Task: estimate the GGA-PBE result for ScF3 (Pm-3m) (remark: without LO-TO splitting).
Answer: highest phonon wavenumber at q = 0 (without LO–TO splitting) 433 cm^-1
Experiment gives it a highest zone-centre phonon of 520 cm⁻¹ (powder, infrared absorption band).

Task: estimate the GGA-PBEsol result for NaSb (Fd-3m) (remark: without LO-TO splitting).
Answer: highest phonon wavenumber at q = 0 (without LO–TO splitting) 169 cm^-1

Q: What does r²SCAN give for L10 TiGa (remark: without LO-TO splitting)?
A: The highest phonon wavenumber at q = 0 (without LO–TO splitting) is 273 cm^-1.

Task: estimate the PBE+D3(BJ) result for Sn3S5Se (P3m1, No. 156) (remark: without LO-TO splitting).
Answer: highest phonon wavenumber at q = 0 (without LO–TO splitting) 344 cm^-1

Q: What does GGA-PBE give for NaFeN (P63mc, No. 186) (-1% (10-10) biaxial strain) (remark: without LO-TO splitting)?
A: The highest phonon wavenumber at q = 0 (without LO–TO splitting) is 677 cm^-1.

Task: estimate the GGA-PBEsol result for α-LiGaO2 (R-3m, No. 166) (uniaxially strained by +2.4% along [11-20]) (remark: without LO-TO splitting).
Answer: highest phonon wavenumber at q = 0 (without LO–TO splitting) 559 cm^-1

Q: What does MACE-MPA-0+D3(BJ) (machine-learned potential) give for ordered In0.75Ga0.25Se (P3m1, No. 156) (remark: without LO-TO splitting)?
A: The highest phonon wavenumber at q = 0 (without LO–TO splitting) is 253 cm^-1.

Task: estimate the SevenNet-0 (machine-learned potential) result for ZrSi3C4 (P3m1) (remark: without LO-TO splitting).
Answer: highest phonon wavenumber at q = 0 (without LO–TO splitting) 857 cm^-1

Q: What does GGA-PBE give for zinc-blende AlAs (shear strain of +3% between the [001] and [110] directions) (remark: without LO-TO splitting)?
A: The highest phonon wavenumber at q = 0 (without LO–TO splitting) is 350 cm^-1.
Measurements on unstrained AlAs (zinc blende, F-43m) find a highest zone-centre phonon of 363 cm⁻¹ (Raman).

Task: estimate the GGA-PBEsol result for α2-Ti3Ga (uniaxially strained by +0.75% along [11-20]) (remark: without LO-TO splitting).
Answer: highest phonon wavenumber at q = 0 (without LO–TO splitting) 285 cm^-1

Q: What does PET-MAD-S 1.6 (machine-learned potential) give for InSc4Al2N7 (I4mm, No. 107) (remark: without LO-TO splitting)?
A: The highest phonon wavenumber at q = 0 (without LO–TO splitting) is 793 cm^-1.

Task: estimate the GGA-PBEsol result for In3PAs2 (Cmc21, No. 36) (remark: without LO-TO splitting).
Answer: highest phonon wavenumber at q = 0 (without LO–TO splitting) 315 cm^-1

Task: estimate the r²SCAN result for rock-salt CaO (Fm-3m, No. 225) (remark: without LO-TO splitting).
Answer: highest phonon wavenumber at q = 0 (without LO–TO splitting) 283 cm^-1
Experimentally, it has a highest zone-centre phonon of 311 cm⁻¹.

Task: estimate the PET-OMat-S (machine-learned potential) result for SnZn2SeTe2 (P-3m1, No. 164) (remark: without LO-TO splitting).
Answer: highest phonon wavenumber at q = 0 (without LO–TO splitting) 147 cm^-1

Task: estimate the PBE+D3(BJ) result for ordered HfS1.75Se0.25 (P3m1, No. 156) (-1.5% (0001) biaxial strain) (remark: without LO-TO splitting).
Answer: highest phonon wavenumber at q = 0 (without LO–TO splitting) 334 cm^-1

Q: What does PET-OMat-S (machine-learned potential) give for a 2D slab of BiSbS3 (ε_biax = +2.4% in plane) (remark: without LO-TO splitting)?
A: The highest phonon wavenumber at q = 0 (without LO–TO splitting) is 246 cm^-1.